First-principles data

6H-CSi (space group P6₃mc, hexagonal), started as P63mc (form 2) by HSE06@PBE → computed electronic band gap 2.9 eV; vs measured: band gap = 2.9 eV (6H, 300 K, indirect)
GaNbO₄ (space group I4̄m2, tetragonal) by r²SCAN+rVV10 → computed electronic band gap 2.2 eV
CrFeSi₂ (space group P2₁, monoclinic), -1.5% uniaxial strain along [100] by DFT (PBEsol) → computed electronic band gap 0.0 eV
Bi₄CaMn₂Sr (space group P4mm, tetragonal), +1.2% uniaxial strain along [100] by DFT (PBEsol) (remark: not the ground state) → computed electronic band gap 0.0 eV
AgBiSeTe (space group R3m, rhombohedral) by PW91 → computed electronic band gap 0.6 eV
CoCuAl2 (space group Cmme), +3% biaxial strain in the (001) plane by DFT (r2SCAN) → computed electronic band gap 0.0 eV
Nb₃Ta (space group Fm3̄m, cubic), +1% biaxial strain in the (001) plane by DFT (PBEsol) → computed electronic band gap 0.0 eV
CsH₂O₃PTe (space group Cm, monoclinic) by PBE0@PBE → computed electronic band gap 4.5 eV
A-type La₂O₃ by DFT (PBEsol) → computed electronic band gap 3.8 eV; vs measured: band gap = 6.0 eV
AlN₃ScY (space group Imm2, orthorhombic), on the lattice of YScGaN3 by DFT (PBE) → computed electronic band gap 0.6 eV
Sn2S3Te (space group R-3m), +1% uniaxial strain along [11-20] by DFT (PBEsol) → computed electronic band gap 0.0 eV
FeNi₂ (space group Cmmm, orthorhombic), -1.5% biaxial strain in the (100) plane by DFT (PBE) → computed electronic band gap 0.0 eV
I₂MgO₆ (space group P3, trigonal), -1.6% biaxial strain in the (0001) plane by HSE06@PBE → computed electronic band gap 4.5 eV
alpha-Co (space group P6₃/mmc, hexagonal) by LDA (VWN) → computed electronic band gap 0.0 eV; vs measured: band gap = 0 eV (a metal, no gap)
SnSi3C4 (space group P-43m) by DFT (PBEsol) → computed electronic band gap 1.7 eV
Br₂KTl (space group P3̄m1, trigonal), on the lattice of KTlI2 by PBE0 → computed electronic band gap 4.9 eV
GeO₈Si₃ (space group P3, trigonal), +1.6% uniaxial strain along [0001], other dimensions held by DFT (PBEsol) → computed electronic band gap 4.6 eV
Fe3N4 (space group Fd-3m), on the lattice of Fe3O4 by PBE+U → computed electronic band gap 0.0 eV
HgCdSeTe (space group R3m) by PBE0 → computed electronic band gap 0.9 eV
alpha-N₄Si₃ (space group P31c, trigonal) by GLLB-SC → computed electronic band gap 7.5 eV; vs measured: optical gap = 5.6 eV (powder, diffuse reflectance edge)
GeS₆SnZr (space group P3m1, trigonal), on the lattice of HfZrSnS6 by DFT (PBEsol) → computed electronic band gap 0.0 eV
BiGeS₄Sb (space group I4̄m2, tetragonal) by DFT (r2SCAN) → computed electronic band gap 0.0 eV
wurtzite SiGe (space group P63mc), -1.5% uniaxial strain along [11-20] by DFT (PBE) → computed electronic band gap 0.3 eV; vs measured: Si0.5Ge0.5 (alloy, amorphous): optical gap = 1.43 eV (film, hydrogenated a-Si,Ge:H, about 50 at.% Ge, magnetron sputtered, Tauc plot)
InMgRuZr (space group F4̄3m, cubic) by DFT (LDA) → computed electronic band gap 0.0 eV